Calculated properties

When Al6 Se7 (P21/m) (at the lattice parameters of In6Se7) is calculated with PBEsol, the calculated smallest direct gap is 0.490 eV.
When bromargyrite (silver monobromide) is calculated with GW (G0W0@LDA), the calculated smallest direct gap is 3.728 eV. When AgBr (phase not stated) is measured, the smallest direct gap is 4.44 eV (4.2 K, exciton peak plus binding energy, optical absorption).
When K2Sn2AsSb (P3m1) (+2% uniaxial strain along [1-100]) is calculated with GW (G0W0@PBE) (remark: doubtful: the step to a band edge, which was taken from another method's bands, may not hold here), the calculated smallest direct gap is 0.411 eV.
When Mg1 O4 Zn3 (P3m1) (under biaxial strain of +1% in the (0001) plane, other dimensions fixed) is calculated with mBJ, the calculated smallest direct gap is 2.953 eV. Experimentally, Mg1 O4 Zn3 (alloy, P63mc) has a band gap of 3.83 eV (film, optical absorption).
We ran HSE06@PBE on As7 Ga8 P1 (Cm) (shear strain of +5.4% between the [001] and [010] directions) and found that its calculated smallest direct gap is 0.714 eV.
We ran HSE06@PBE on Al3 Ga1 N4 (P-4m2) (-1.2% biaxial strain parallel to (110)) and found that its calculated smallest direct gap is 4.587 eV. Measurements on Al0.75Ga0.25N (alloy, wurtzite, P63mc) find a band gap of 5.25 eV (film, 300 K, deep-UV photoluminescence).
We ran HSE06@PBE on a sheet of Sn2SO (+2% biaxial strain in its plane) and found that its calculated smallest direct gap is 2.326 eV.
When GaAs (gallium monoarsenide) is calculated with PBE0, the calculated smallest direct gap is 1.274 eV. Experimentally, it has a band gap of 1.43 eV (sphalerite, at Γ).
When BaZnF4 (barium zinc fluoride) (R-3m) (P = 5 GPa) is calculated with PBE+D3(BJ), the calculated smallest direct gap is 4.546 eV.
We ran PBEsol on Mg2 O3 Zn1 (I4/mmm) (uniaxial strain ε = -0.8% along [100]) and found that its calculated smallest direct gap is 3.309 eV.
When Ba2 In1 Sb1 Te5 (Cmc21) is calculated with WC, the calculated smallest direct gap is 0.791 eV.
When GeSi5 (P3m1) is calculated with PBE, the calculated smallest direct gap is 1.166 eV.
We ran r2SCAN on a sheet of MoW3Se8 (+2% biaxial strain in its plane) and found that its calculated smallest direct gap is 1.383 eV.
We ran HSE06@PBE on Ge2ZrSiO6 (Pmm2) and found that its calculated smallest direct gap is 3.428 eV.
We ran HSE06+D3(BJ)-ATM on γ-indium(II) selenide (uniaxial strain ε = +1.6% along [11-20]) and found that its calculated smallest direct gap is 0.890 eV. Experimentally, unstrained InSe (rhombohedral, R3m) has a smallest direct gap of 1.35 eV.
When Ga1 N3 Sc2 (P-3m1) (-1.2% biaxial strain parallel to (0001)) is calculated with PBEsol0, the calculated smallest direct gap is 3.747 eV.
We ran PBE0@PBE on Cd1 S2 Te2 Zn3 (Cmm2) and found that its calculated smallest direct gap is 2.212 eV.
When O4 Si1 Sn1 (Cmmm) (uniaxial strain ε = -1.6% along [100]) is calculated with GW (G0W0@PBE), the calculated smallest direct gap is 4.309 eV.
We ran GFN1-xTB (tight binding) on Mo1 S1 Se1 (P3m1) (under biaxial strain of +1.5% in the (0001) plane, other dimensions fixed) (remark: doubtful: it relaxed to a cell whose proportions differ from the given one's by over 8%) and found that its calculated smallest direct gap is 0.499 eV.
We ran PBEsol on Ba1 Bi1 Na1 (P-62m) (+1.5% biaxial strain parallel to (0001)) and found that its calculated smallest direct gap is 0.252 eV.
We ran GW (G0W0@PBE) on Hf1 O6 Pb2 Ti1 (R3m) (remark: doubtful: differences from other cells or methods may come from unequal k-meshes, smearings or other settings) and found that its calculated smallest direct gap is 3.852 eV.
When K1 Sb2 (C2/m) is calculated with LDA (remark: doubtful: the gap is so narrow that the bands may be crossed or inverted), the calculated smallest direct gap is 0.661 eV.
When Hf1 S2 Se2 Ti1 (C2) (at the lattice parameters of HfSnS2Se2) is calculated with GW (G0W0@PBE), the calculated smallest direct gap is 3.021 eV.
We ran HSE06 on Ba2 O9 Sr1 Ti3 (P4mm) (+1.6% biaxial strain parallel to (001)) and found that its calculated smallest direct gap is 3.404 eV.
We ran HSE06 on ZnCdGe2O6 (R3) and found that its calculated smallest direct gap is 3.500 eV.
When SrAl2HfO6 (P4/mmm) is calculated with HSE06@PBE, the calculated smallest direct gap is 4.654 eV.
When O5 Sn1 W1 (Pm) (uniaxial strain ε = +1.2% along [001]) is calculated with HSE06@PBE, the calculated smallest direct gap is 2.656 eV.
When Pb1 Sn1 Te2 (R-3m) is calculated with PBEsol0, the calculated smallest direct gap is 1.218 eV.
We ran r2SCAN+D3(BJ) on Hf1 S4 Sn1 (P3m1) (shear strain of +2.25% between the [1-100] and [11-20] directions) and found that its calculated smallest direct gap is 2.080 eV.
We ran PBE on Pb2ZrSnO6 (Amm2) (-2.25% biaxial strain in the (100) plane) and found that its calculated smallest direct gap is 2.212 eV.
We ran PBE+D3 on Al2 Ga1 In1 N4 (P3m1) (under biaxial strain of +2% in the (0001) plane, other dimensions fixed) and found that its calculated smallest direct gap is 1.132 eV.
We ran PBE0 on Al2 As5 Ga1 In2 (R3m) (-3% biaxial strain parallel to (11-20)) and found that its calculated smallest direct gap is 1.649 eV.